Task: estimate the PBEsol result for orthorhombic BiSbO4 (bismuth antimonate) in Cmc2_1, orthorhombic.
Answer: enthalpy of formation -1.38 eV/atom

Q: What does r2SCAN+D3(BJ) give for γ-H4NBr in P4/nmm, tetragonal?
A: The volume is 10.8 Å³ per atom.
When it is measured, the volume is 11.70 Å³/atom (diffraction).

Q: What does r2SCAN give for orthorhombic Lu1 Pd1 in Cmcm, orthorhombic?
A: The enthalpy of formation is -0.96 eV/atom.

Q: What does PBEsol give for Li6YLuAs4 in C2/m (+3% biaxial strain in the (100) plane, other dimensions held)?
A: The lowest ω_opt(Γ) (< 0 if imaginary) is 75.41 1/cm.

Task: estimate the LDA result for orthorhombic Pt1 Rh1 Ru1 W1 in Pmmm, orthorhombic.
Answer: volume 13.9 Å³ per atom

Q: What does vdW-DF-C09 give for rhombohedral ordered Sn0.25Si0.75 in R-3m, rhombohedral (on the lattice of GeSi3)?
A: The DOS near EF (about ±0.2 eV) is 0.082 states/eV per atom.

Q: What does PBEsol give for orthorhombic Ti (titanium) in Fddd, orthorhombic?
A: The lowest ω_opt(Γ) (< 0 if imaginary) is 53.24 1/cm.

Task: estimate the B3PW91 result for tetragonal CaSiN2 (calcium silicon nitride) in I-42d, tetragonal.
Answer: volume 12.1 Å³ per atom
When CaSiN2 (Pbca) is measured, the volume is 12.11 Å³/atom (150 K, diffraction).

Q: What does r2SCAN give for LiVTe2 in P63/mmc (+1% biaxial strain in the (0001) plane)?
A: The lowest ω_opt(Γ) (< 0 if imaginary) is 36.38 1/cm.

Q: What does vdW-DF3-opt2 give for CsAuS in Cmcm?
A: The enthalpy of formation is -0.86 eV/atom.

Q: What does HSE06 give for SrScZn4 in Pmmm (on the lattice of CaScZn4)?
A: The DOS near EF (about ±0.2 eV) is 0.457 states/eV per atom.

Task: estimate the r2SCAN result for cubic Li2 Sb1 Tl1 in Fm-3m, cubic.
Answer: lattice parameter a 7.035 Å, crystal density 6.486 g/cm3 and avg. NN distance rNN 3.046 Å

Task: estimate the r2SCAN result for orthorhombic As1 H2 Rb1 in Imm2, orthorhombic.
Answer: volume 24.5 Å³ per atom

Q: What does HISS give for tetragonal Au2 Rh1 Zn3 in P4/mmm, tetragonal?
A: The DOS near EF (about ±0.4 eV) is 0.189 states/eV per atom.

Task: estimate the PET-OMAD-S (machine-learned potential) result for trigonal Ge4 Pb3 Sn5 in P3m1, trigonal.
Answer: volume 32.1 Å³ per atom

Q: What does r2SCAN give for orthorhombic Mg2 O4 Zr1 in Imma, orthorhombic?
A: The volume is 11.8 Å³ per atom.